As measured, unstrained SrTa2O6 (Pnma) has a volume of 13.12 Å³/atom (diffraction). PET-OMAD-S (machine-learned potential) predicts that SrTa2O6 (space group P4/mmm) (-1% biaxial strain in the (001) plane) has a cell volume per atom of 13.4 Å^3/atom. r2SCAN predicts that Pb4SnSe3Te2 (space group R3m) has a CBM effective mass of 0.19 m_0. Experiment gives unstrained AgInO2 (3-layer polytype, R-3m) a band gap of 2.05 eV (powder, diffuse reflectance). GAM predicts that delafossite AgInO2 (space group R-3m) (-1% biaxial strain in the (11-20) plane) has a theoretical band gap of 0.50 eV. r²SCAN0 predicts that ordered SnW0.5Mo0.5S4 (space group P3m1, no. 156) (-1% [1-100] uniaxial strain) (remark: doubtful: the step to a band edge, which was taken from another method's bands, may not hold here) has a theoretical lowest direct bandgap of 2.271 eV. Experimentally, C4H8N10O8 (P-1) has a volume of 9.79 Å³/atom (296 K, diffraction). r²SCAN+D4 predicts that C4H8N10O8 (space group P-1, no. 2) has a cell volume per atom of 9.5 Å^3/atom. r2SCAN predicts that CoLiSnTi (space group F-43m, no. 216) (remark: without LO-TO splitting) has a highest optical phonon frequency at Γ of 464 cm^-1. HSE06 gives GeLuPt3 (space group P4mm, no. 99) (remark: without LO-TO splitting) a highest optical phonon frequency at Γ of 303 cm^-1. PET-OMat-S (machine-learned potential) predicts that ScAuAl (space group P-62c) has a cell volume per atom of 18.7 Å^3/atom.